orthorhombic lanthanum molybdenum beryllium boride (LaMo2Be2B4) in Immm by a learned potential, on a structure that the potential relaxed and DFT didn't → V_MLIP (MLIP-relaxed geometry, not DFT-relaxed) 11.36 A^3/atom, MLIP formation energy (MLIP-relaxed structure, no DFT relaxation) -0.392 eV atom⁻¹, MLIP energy above competing phases (MLIP-relaxed structure, no DFT relaxation) 78 meV atom⁻¹
tetragonal dysprosium iron boride (DyFeB4) in P4/mmm by r2SCAN → average volume per atom 10.1 A^3/atom
(01-18) rhombohedral LuScPdB3C3Bi surface in R3 by r2SCAN → surface energy 1.61 J/m2
orthorhombic Sc6O5N in Pmmm by r²SCAN with the coupling to phonons → γ (r2SCAN) 18.81 mJ/(mol K²)
hexagonal Li2Ru12Rh3Pd3 intermetallic in P-6m2 by r2SCAN → heat of formation -0.07 eV atom⁻¹
rutile SnO2 by HSE06 → average volume per atom 12.0 A^3/atom; vs observed: volume 11.92 Å³/atom (diffraction)
monoclinic manganese vanadium oxide (MnVO3) in Cc by r²SCAN+U → heat of formation -2.28 eV atom⁻¹
rhombohedral Rb4Au7Sn2 intermetallic in R-3m by r2SCAN → bulk resistivity at room temperature 87.8 μΩ·cm
hexagonal lanthanum copper oxide (LaCuO2) in P63/mmc by r²SCAN+U → average volume per atom 18.1 A^3/atom; vs observed: LaCuO2 (R-3m): volume 18.10 Å³/atom (diffraction)
rhombohedral manganese iron silicide (Mn3FeSi4) in R3 by r2SCAN → average volume per atom 11.6 A^3/atom
rhombohedral MgIn2Se2I2 in R-3m by r²SCAN+rVV10 → density ρ 5.00 g/cm^3, decomposition energy ΔEd (compound minus competing phases) 8 meV atom⁻¹, cohesion energy 3.09 eV atom⁻¹
Ga2Al3SI9 in P1 by r2SCAN → Eg^dir (r2SCAN starting bands) 3.69 eV
orthorhombic magnesium telluride (MgTe2) in Pnnm by HSE06 → calculated direct band gap 1.46 eV
rhombohedral lithium lutetium copper telluride (Li2LuCu2Te4) in R-3m by r²SCAN+D4 → average volume per atom 26.0 A^3/atom
trigonal Pb2Bi2Te2Se2S in P-3m1 by HSE06+D3 → magnetic moment per atom 0.00 μ_B/atom
ScCuAl4 in I4/mmm by r2SCAN → magnetic moment per atom 0.00 μ_B/atom
(100) tetragonal In2SbAs surface in P-4m2 by r²SCAN+rVV10 → surface energy 0.59 J/m2
monoclinic Ca2Mg(CO3)3 in C2 by r2SCAN → calculated bandgap energy 5.65 eV
tetragonal lead lutetium oxide (Pb4Lu2O7) in P-42m by r²SCAN with independent particles and HSE06's gap, where absorption reaches 1 per μm (remark: by direct transitions alone, 0.10 eV above the indirect gap) → optical absorption edge taken at α = 1 μm⁻¹ 0.97 eV
tetragonal WNi4 intermetallic in I4/m, compare: elements by LDA → LDA equilibrium volume 10.96 A^3/atom, LDA formation energy -0.156 eV atom⁻¹; vs observed: volume 11.67 Å³/atom (diffraction)
AgAlP2S6 in P-31c by r²SCAN with the gap of HSE06, with independent particles → largest principal value of the long-wavelength refractive index n∞ 2.65, oscillator energy in the single-oscillator model of refractive index dispersion 6.0 eV
orthorhombic Ag2GeO3 in P212121 by r2SCAN → average volume per atom 14.3 A^3/atom
hexagonal indium sulfide (InS) in P63/mmc by HSE06+D3 → average volume per atom 25.4 A^3/atom; vs observed: InS (Pnnm): volume 23.29 Å³/atom (diffraction)
CdSb2 in I4122, temperature: 300, bands: hse06, carriers: holes, doping: 19 by strained cells' levels (r²SCAN, without spin-orbit coupling) → hole deformation potential 1.0 eV
tetragonal ScCoGa2Al11 intermetallic in P4mm by PBEsol → average volume per atom 16.0 A^3/atom
monoclinic Ir4Si3As in Pm by r2SCAN → magnetic moment per atom 0.00 μ_B/atom
orthorhombic ZnInNS in Pmn21 by HSE06 with spin-orbit coupling where it matters, at 300 K → density of states effective mass for electrons mde with the HSE06 hybrid functional 0.14 m_0
wurtzite CdSe in P63mc by r²SCAN+rVV10 → bulk modulus 54 GPa; vs observed: bulk modulus 53 GPa (wurtzite)
orthorhombic CrSi2O5 in Pnma, temperature: 300 by Boltzmann equation in r²SCAN (remark: without scattering by spins) → isotropic average of the lattice thermal conductivity tensor at 300 K (Boltzmann transport, r2SCAN meta-GGA) 4.10 W m-1 K-1, smallest principal value of the lattice thermal conductivity tensor at 300 K from the Boltzmann transport equation with r²SCAN 1.43 W m-1 K-1, anisotropy factor κ_lat(max)/κ_lat(min) at T = 300 K from the BTE with the r2SCAN meta-GGA 5.24
hexagonal LaNiAsO6 in P6322 by r²SCAN, Reuss's bound at 300 K → BR (300 K, r2SCAN) 160.1 GPa
cubic strontium gallium aluminum germanide (Sr4Ga4Al3Ge16) in P-43n by r2SCAN → heat of formation -0.29 eV atom⁻¹
tetragonal Zn10GeSi8As16Te4 in I-4 by r²SCANh → magnetic moment per atom 0.00 μ_B/atom